Computed values

PBE+D2 gives Ni2AsSb (P-6m2) (at 4 GPa) a density of states within about 0.2 eV of the Fermi energy of 0.484 states/eV per atom and an average v_F of 6.076 10⁵ m/s.
Experiment gives unstrained Ni (Fm-3m) an ordered moment of 0.62 μB (for Ni, neutron scattering). PBEsol gives hcp Ni (No. 194) (-0.8% isotropic strain within the (11-20) plane) a density of states within about 0.2 eV of the Fermi energy of 1.978 states/eV per atom, an average v_F of 2.137 10⁵ m/s, a spin polarisation in the vicinity of the Fermi level of -83.02 %, a highest spin moment of any atom of 0.628 Bohr magnetons, an E_strained − E_unstrained of 1.666 meV per atom and a mean biaxial stress (tension positive) of -3.006 GPa.
revTPSS predicts that CuRh (No. 65) (at p = 12 GPa) has a density of states within about 0.2 eV of the Fermi energy of 1.185 states/eV per atom and an average v_F of 3.641 10⁵ m/s.
revPBE gives NbSc2SrO6 (No. 155) (fixed SrSc2TiO6 cell) a density of states within about 0.2 eV of the Fermi energy of 0.576 states/eV per atom.
LDA (VWN) predicts that Ti3LiSe6 (No. 164) has a density of states within about 0.2 eV of the Fermi energy of 0.429 states/eV per atom.
RPBE predicts that BiPdAuIn (No. 216) (fixed InAuPdSn cell) has a density of states within about 0.2 eV of the Fermi energy of 0.766 states/eV per atom and an average v_F of 5.362 10⁵ m/s.
PBE gives Hf2SiMoN4 (No. 99) a density of states within about 0.2 eV of the Fermi energy of 0.263 states/eV per atom.
As measured, Ir (Fm-3m) has a shear modulus of 210 GPa (fcc, 298 K, annealed), a Young's modulus of 517 GPa (fcc, 293 K, static), a C11 of 600 GPa (fcc, 298 K, adiabatic) and a C12 of 242 GPa (single crystal, 300 K). PBEsol gives Ir a density of states within about 0.2 eV of the Fermi energy of 0.919 states/eV per atom, an average v_F of 7.844 10⁵ m/s, a polycrystalline shear modulus in the Voigt-Reuss-Hill approximation of 244.8 GPa, a VRH-averaged elastic modulus E of 607.2 GPa, an elastic stiffness constant C11 of 649.9 GPa and an elastic stiffness constant C12 of 259.9 GPa.